Simulation summary

At the SevenNet-l3i5 (machine-learned potential) level, PdV2BaO8 (#147) (-1% biaxial strain in the (11-20) plane) shows an average volume per atom of 15.2 Å^3/atom.
At the GGA-PBEsol level, InTaMg2 (#123) (on the lattice of Mg2HfIn) shows a N(E) within ~0.2 eV of EF of 0.464 states/eV per atom, an average Fermi velocity of 4.605 10⁵ m/s, a direction-averaged Drude plasma frequency of 3.873 eV, a basal-plane Drude plasma energy ħω_p of 3.898 eV, an intraband plasma energy for polarisation parallel to the c axis of 3.824 eV and a directionally averaged resistivity–mean free path product of 20.45 10⁻¹⁶ Ω m².
At the PET-MAD-S 1.6 (machine-learned potential) level, Hg2ZnSSe2 (P3m1) shows an elastic tensor component C44 of 15.18 GPa, a Poisson's ratio (Voigt–Reuss–Hill average) of 0.352, a polycrystalline P-wave velocity of 3.298 km s⁻¹, a speed of sound (shear waves, polycrystal) of 1.575 km s⁻¹ and an elastic-constant Debye temperature TD of 177.8 K.
At the r²SCAN level, Au2SiSe3 (#44) shows an E_form of -0.08 eV/atom.
At the HSE level, RuCoMo2W (#42) shows an average volume per atom of 14.1 Å^3/atom.
According to PBEsol+D3(BJ), B4PAs2Sb (#25) (+1% biaxial strain in the (100) plane) has a strain-induced change in total energy of 2.920 meV/atom and an average in-plane normal stress (+ tensile, − compressive) of 3.515 GPa.
According to GGA-PBEsol, Ru2WMg (#123) (remark: without LO-TO splitting) has an ω_max(Γ) of 334 1/cm.
At the r²SCAN level, In2AlSe2O2 (#12) shows a ρ of 6.023 g/cm3, a mean nearest-neighbour distance of 2.214 Å, an a-axis lattice constant of 10.40 Å, a cell length b of 2.864 Å, a unit-cell parameter c of 8.743 Å and a cell angle beta (conventional cell) of 109.0 °.
At the r²SCAN level, Al2In3P3As2 (#44) (-1% biaxial strain in the (001) plane) shows an average volume per atom of 24.3 Å^3/atom.
According to SOGGA, NaCa2BiO (P4/mmm) has an elastic-constant Debye temperature TD of 343.1 K.
According to vdW-DF, Ba2Sc2Ag2S4TeSe (Amm2) has an electron band mass of 1.00 m0.
At the PET-OMat-S (machine-learned potential) level, Co4PtNi (P6/mmm) shows an isotropic shear modulus μ (Hill approximation) of 72.09 GPa, an E_Hill of 192.2 GPa, an elastic tensor component C11 of 337.4 GPa, an elastic tensor component C12 of 137.4 GPa, an elastic tensor component C13 of 103.7 GPa and an elastic tensor component C33 of 359.7 GPa.
In the lab, unstrained SiP (Cmc21) shows a band gap of 1.71 eV. According to HSE06+D3(BJ), SiP (#164) (-1% biaxial strain in the (0001) plane) has a calculated band gap Eg of 1.08 eV.
According to r²SCAN, Zn6SSe2Te3 (P3m1) (remark: without LO-TO splitting) has an ω_max(Γ) of 312 1/cm.
At the GGA-PBEsol level, Ti3InN (Pmmm) shows a lowest zone-centre optic mode frequency (negative when imaginary) of 116.0 1/cm, a λep of 0.545 and an electron mean free path at 300 K of 3.036 nm.
At the GGA-PBEsol level, Mg2SnGeAsP3 (P1) shows a bulk modulus of 61 GPa.